KCd2Zn2As3 in R-3m, (11-20) surface, 6.3 Å film; HSE12; electron affinity 3.42 eV
Al2Te5 in C2/m, monoclinic, nanosheet, 3 layers; vdW-DF3-opt1; electron affinity 3.93 eV
MgCd3Zn2S6, film, in (10-10) orientation,, about 12 Å thick ({11-20} on the underlying hexagonal axes), with O for the outermost S; hybrid DFT (HSE06); electron affinity 3.54 eV
MgAcReO6 in P312, trigonal, (11-20)-oriented surface, 7.9 Å film; DFT (PBEsol); electron affinity 5.24 eV
In4AlAs3Sb2 in Cm, (010) surface, 8.7 Å film; DFT-LDA; electron affinity 4.01 eV
CdZnS2 in I-42d, tetragonal, (110)-oriented surface, 7.9 Å film; DFT (PBEsol); electron affinity 4.06 eV
Cd3ZnS3Te in R3m, rhombohedral, (11-20)-oriented surface, 8.3 Å film; DFT (PBEsol); electron affinity 4.51 eV
YAl3O6, film, in (100) orientation,, about 10 Å thick (on the ordered crystal's own axes), with Sc for the outermost Al; hybrid DFT (HSE06); electron affinity 1.14 eV
SnS2 in I-42d, tetragonal, (110)-oriented surface, 8.1 Å film; DFT (PBEsol); electron affinity 4.88 eV; vs measured: SnS2 (P-3m1): electron affinity = 4.16 eV (single crystal, 300 K, slight surface contamination, possible band bending, XPS and IPES)
gamma-InSe, nanosheet, 2 layers; PBEsol+D3(BJ); electron affinity 4.64 eV; vs measured: InSe (layered, R3m): electron affinity = 4.45 eV (few layers)
Sn3Se3S, sheet; WC; electron affinity 4.68 eV
SrMg2P2O8 in P-3, (10-11) surface, 7.8 Å film; rMS-RPBEl; electron affinity 1.32 eV
BaZnTiSe4 in P4/nbm, (100) surface, 16.3 Å film; DFT (PBEsol); electron affinity 4.18 eV
KLiS, film, in (100) orientation,, about 13 Å thick, with Rb for the outermost K; hybrid DFT (HSE06); electron affinity 1.18 eV
Na2ZnSiSe4 in I-4, tetragonal, (100)-oriented surface, 10.0 Å film; DFT (PBEsol); electron affinity 3.50 eV
PbSn2S2Se in Cmc2_1, orthorhombic, (100)-oriented surface, 11.3 Å film; hybrid DFT (HSE06); electron affinity 3.43 eV
SrBeAsH in P3m1, (11-20) surface, 4.0 Å film; DFT-LDA; electron affinity 2.84 eV
Ga4BP5 in R3m, rhombohedral, (11-20)-oriented surface, 5.6 Å film; DFT-LDA; electron affinity 4.96 eV
CrS2 in R3m, sheet, 3 layers; r²SCAN+D3(BJ) (remark: doubtful); electron affinity 5.16 eV
PdTl2F6 in P-3m1, (10-11) surface, 10.4 Å film; r²SCAN+SOC; electron affinity 5.82 eV
PbClI in P3m1, trigonal, nanosheet, 3 layers; MS0 (remark: doubtful); electron affinity 3.65 eV
InGaAs2, (110) film, about 8 Å thick; DFT (r2SCAN); electron affinity 3.84 eV
HgZn4STe4 in R3m, rhombohedral, (11-20)-oriented surface, 8.5 Å film; hybrid DFT (HSE06); electron affinity 3.53 eV
CdHgZnSe3 in Cm, monoclinic, (010)-oriented surface, 6.3 Å film; HISS; electron affinity 3.88 eV